DFT results

Q: What does WC give for InGaSbBi [R3m]?
A: The computed band gap is 0.0 eV.

In experiments on bulk TiO2 (rutile, P42/mnm), the band gap is 3.0 eV.
Q: What does DFT (PBE) give for the (100) surface of rutile TiO2 [P42/mnm] (11.6 Å film)?
A: The computed band gap is 2.1 eV.

When AlGaO3 (alloy, R-3c) is measured, the band gap is 6.45 eV (film, XPS energy-loss onset).
Task: estimate the HSE06@PBE result for the (11-20) surface plane of AlGaO3 [R3c, #161] (7.3 Å thick layer).
Answer: computed band gap 4.1 eV

Q: What does hybrid DFT (HSE06) give for K2NiF4-type rubidium tetrachlorocadmate?
A: The computed band gap is 4.6 eV.

Task: estimate the PBE0@PBE result for the (11-20) surface of MgPbSSe [R3m] (4.0 Å film).
Answer: computed band gap 4.0 eV

Q: What does DFT (PBE) give for a 2D sheet of CaPb3I8 [P-3m1, #164] (1-layer-thick film)?
A: The computed band gap is 2.8 eV.

Task: estimate the hybrid DFT (HSE06) result for the (100) surface plane of SnSi2Ge3 [Pmn2_1, #31] (4.0 Å film with H-terminated surfaces).
Answer: computed band gap 2.8 eV

Task: estimate the hybrid DFT (HSE06) result for GeTiSn2O8 [R3m, #160].
Answer: computed band gap 4.3 eV